First-principles data

When tetragonal Pd2AuBi (space group P4/mmm) is calculated with r²SCAN, the atomic volume is 18.4 Å³/atom.
When Ba2Ag2Te3 (space group C2/m) is calculated with r2SCAN+rVV10, the atomic volume is 33.0 Å³/atom.
When triclinic C28H28CuN2O8 (space group P-1) is calculated with r2SCAN+rVV10, the atomic volume is 9.2 Å³/atom.
When Rb3AuSn4 (space group Pmmn) is calculated with r²SCAN, the atomic volume is 39.8 Å³/atom.
We ran r²SCAN on Ti3CrPd12 (space group P4/mmm) and found that its atomic volume is 14.8 Å³/atom.
When tetragonal Ca2(HF)2(AsF6)(HF2)2F (space group P4_322) is calculated with r²SCAN, the atomic volume is 11.2 Å³/atom. In the lab, it shows a volume of 11.20 Å³/atom (diffraction).
When Fe4RhPt (space group F-43m) is calculated with r²SCAN, the atomic volume is 12.8 Å³/atom.
We ran r²SCAN on TaNbO5 (space group P21/c) and found that its atomic volume is 17.7 Å³/atom.
When trigonal Pt2HfO6 (space group P-31m) is calculated with r²SCAN, the atomic volume is 11.4 Å³/atom.
When monoclinic RbLaPtO3 (space group C2/m) is calculated with r²SCAN, the atomic volume is 17.2 Å³/atom.
When orthorhombic Ga2S3 (space group Cmc2_1) is calculated with r2SCAN+rVV10, the atomic volume is 20.0 Å³/atom. As measured, Ga2S3 (Cc) has a volume of 21.34 Å³/atom (294 K, diffraction).
We ran r2SCAN+rVV10 on monoclinic Ca3PBr3 (space group P2_1/m) and found that its atomic volume is 29.1 Å³/atom.
When trigonal Pt3Cu2Ag (space group P-3m1) is calculated with r²SCAN, the atomic volume is 14.4 Å³/atom.
We ran r²SCAN on Pt5InGa (space group P4/mmm) and found that its atomic volume is 16.4 Å³/atom.
When monoclinic Ba6PSe2I3 (space group C2/m) is calculated with r2SCAN+rVV10, the atomic volume is 38.9 Å³/atom.
When tetragonal BaMnAgP (space group P4/nmm) is calculated with r²SCAN, the atomic volume is 23.9 Å³/atom.
When TiNiCu (space group Pnma) is calculated with r²SCAN, the atomic volume is 12.6 Å³/atom.
We ran r²SCAN on Cu2PdGa (space group P4/mmm) and found that its atomic volume is 13.0 Å³/atom.
When cubic NbCo4Rh (space group F-43m) is calculated with r²SCAN, the atomic volume is 12.4 Å³/atom.
When cubic Na3SeF (space group Pm-3m) is calculated with r²SCAN, the atomic volume is 18.0 Å³/atom.
We ran r2SCAN+rVV10 on NaHg2InBr4 (space group P1) and found that its atomic volume is 32.8 Å³/atom.
We ran r²SCAN on cubic ZnAl3 (space group Pm-3m) and found that its atomic volume is 15.7 Å³/atom.
We ran r2SCAN+U on Ra2DyCu2CoO7 (space group Pmmm) and found that its atomic volume is 14.0 Å³/atom.
We ran r²SCAN on orthorhombic Zr6Rh5Pt (space group Immm) and found that its atomic volume is 17.9 Å³/atom.